Al2Se2Te (space group I41md), -4.5% uniaxial strain along [100], other dimensions held
functional: r2SCAN
theoretical direct gap E_g,dir: 2.817 eV

Ti3Sn2S5Se5 (space group No. 156), under an applied pressure of 6 GPa
functional: HSE12
remark: doubtful
theoretical direct gap E_g,dir: 0.590 eV

molybdenum ditelluride (space group No. 187)
functional: MS-B86bl
theoretical direct gap E_g,dir: 1.097 eV
experiment: MoTe2 (P63/mmc): smallest direct gap 1.06 eV (roughly, as the A exciton's energy, at an unstated temperature, by spectroscopic ellipsometry, on exfoliated multilayer flakes)

Ba2LaTaO6 (space group C2/m)
functional: HSE06
theoretical direct gap E_g,dir: 5.232 eV

Cu2ZnHfS4 (space group No. 121), +1.6% biaxial (001) strain at constant perpendicular cell length
functional: r2SCAN
theoretical direct gap E_g,dir: 1.410 eV

LiZn2AlO4 (space group No. 121)
functional: GW (G₀W₀@HSE06)
theoretical direct gap E_g,dir: 5.348 eV

niobium pentoxide (space group No. 12), +1% [001] uniaxial strain
functional: r2SCAN
theoretical direct gap E_g,dir: 3.185 eV
experiment: unstrained Nb2O5 (orthorhombic, Pbam): band gap 3.5 eV

Ca2SSe (space group No. 160)
functional: WC
theoretical direct gap E_g,dir: 2.772 eV

BaIn2Te4 (space group No. 66)
functional: r²SCAN+SOC
theoretical direct gap E_g,dir: 1.397 eV

TlSiS3 (space group P-31m)
functional: HSE06+D3
theoretical direct gap E_g,dir: 1.816 eV

CsSrSb (space group No. 129)
functional: TASK
theoretical direct gap E_g,dir: 3.065 eV

cadmium tin nitride (space group No. 122), same cell size and shape as CdGeN2
functional: CAM-B3LYP
theoretical direct gap E_g,dir: 4.012 eV